Simulation summary

We ran MS1 on a neutral S vacancy (next to 2 Ta and 1 W) in TaWS$_{4}$ in Pmmn (24 atoms per supercell) and found that its mean density of states in a window of roughly ±0.4 eV centred on E$_{F}$ is 0.359 states/eV per atom. When neutral Ge on the Sn site (3-fold site) in ordered Sn$_{0.25}$Ge$_{0.75}$S$_{0.5}$Se$_{0.5}$ in Cm (pure-element reservoirs, 32-atom supercell) is calculated with r2SCAN+rVV10, the formation energy E$_{f}$ is 0.57 eV. We ran r2SCAN on neutral Au on the Ag site (next to 7 Ag, 2 Au and 2 Sn) in Au$_{3}$Ag$_{7}$Sn in P3m1 (33 atoms per supercell) and found that its average displacement of first-nearest-neighbor atoms away from the defect site is 0.002 Å and its maximum displacement of a host atom from its unrelaxed position is 0.026 Å. When Mn$_{3}$N$_{2}$ in P4/mmm is calculated with HSE06, the max. atomic spin moment m$_{s}$ is 3.834 μB. In the lab, Mn3N2 (I4/mmm) shows an ordered moment of 3.4 μB (for Mn, 11 K, neutron powder diffraction). We ran r2SCAN on the (100) surface of LaRu2SiAs in I4mm (12.6 Å film) and found that its mean density of states in a window of roughly ±0.2 eV centred on E$_{F}$ is 0.436 states/eV per atom. We ran r2SCAN on a (001) slab of SrCuGe in P2$_{1}$3 (12.9 Å thick) and found that its theoretical E$_{gap}$ is 0.00 eV. When an I-on-S substitution (2-fold site) in ordered In$_{0.5}$Al$_{0.5}$S in C2/m (1-in-16 replacement) is calculated with rMS-RPBEl (remark: doubtful: it includes the strain energy of another functional's geometry), the ΔE$_{sub}$ is 0.87 eV. We ran HSEsol on the (100) surface of La4GeSb in P21/m (12.2 Å film) and found that its theoretical E$_{gap}$ is 0.00 eV. When the (110) surface of Y3CuZn2 in P4/mmm (9.8 Å film) is calculated with HSE12 (remark: doubtful: it includes the strain energy of another functional's geometry), the surface formation energy is 1.15 J m⁻². When RbAlF$_{2}$Cl$_{2}$ in P4/mmm is calculated with PET-MAD-S 1.6 (machine-learned potential), the bulk modulus B is 56 GPa. When the (010) surface of BaPdO3 in C2/m (11.3 Å film) is calculated with HISS, the theoretical E$_{gap}$ is 3.56 eV. When a neutral Ac vacancy in Ac$_{2}$CoSnO$_{6}$ in C2/m (30 atoms per supercell) is calculated with r2SCAN (remark: not the ground state), the average displacement of first-nearest-neighbor atoms away from the defect site is 0.347 Å and the maximum displacement of a host atom from its unrelaxed position is 0.410 Å. When Y$_{2}$SiSe in I4$_{1}$/amd is calculated with HSE06, the theoretical E$_{gap}$ is 0.00 eV. We ran WC on a neutral Si vacancy (site 2 of 3) in Mg$_{3}$GeSi$_{4}$N$_{8}$ in C2 (pure-element reservoirs, 32-atom supercell) (remark: doubtful: it includes the strain energy of another functional's geometry) and found that its formation energy E$_{f}$ is 5.51 eV. When neutral Zn on the Ge site (3-fold site) in CaZnGe in P31m (27 atoms per supercell) is calculated with r2SCAN, the average displacement of first-nearest-neighbor atoms away from the defect site is -0.032 Å and the maximum displacement of a host atom from its unrelaxed position is 0.062 Å. We ran r2SCAN on the neutral Zn self-interstitial in Hg$_{5}$ZnSeTe$_{5}$ in P1 (pure-element reservoirs, 36-atom supercell) (remark: doubtful) and found that its formation energy E$_{f}$ is 1.25 eV. We ran PBEsol on Sc$_{2}$Ir$_{3}$Zn in P$\bar{3}$m1 and found that its formation energy from the elements is -0.73 eV per atom. When a (100) slab of Sc$_{4}$SiTe$_{3}$ in I4/mmm (8.5 Å thick) is calculated with HSE06, the E$_{vac}$ − E$_{F}$ is 3.25 eV. We ran HSE06 on a (010) slab of Ga$_{2}$AlNAs$_{2}$ in Cm (7.5 Å thick) and found that its theoretical E$_{gap}$ is 2.10 eV. We ran HSE12 on Ti6Ir7Al16 in Fm-3m (remark: doubtful) and found that its mean density of states in a window of roughly ±0.4 eV centred on E$_{F}$ is 0.350 states/eV per atom. When ordered Sr$_{0.375}$Ca$_{0.625}$ in Cmmm is calculated with r2SCAN, the lattice parameter a is 11.54 Å, the unit-cell parameter b is 11.58 Å and the cell length c is 5.731 Å. We ran PBEsol+DMFT on a (001) slab of FeF$_{2}$ in Pbcn (9.8 Å thick) (remark: not the ground state) and found that its theoretical E$_{gap}$ is 4.49 eV. We ran HSE06 on BaSrCaPbSe$_{4}$ in P2/m and found that its excess enthalpy over a mechanical mixture of P2/m Sr$_{2}$CaPbSe$_{4}$ and P2/m Ba$_{2}$CaPbSe$_{4}$ is 14.18 meV/atom. When a (001) slab of BaTiO$_{3}$ in C2/c (11.9 Å thick) is calculated with HISS+SOC, the theoretical minimum direct band gap is 6.039 eV. In experiments on bulk BaTiO3 (P4mm), the smallest direct gap is 3.05 eV (298 K, optical absorption).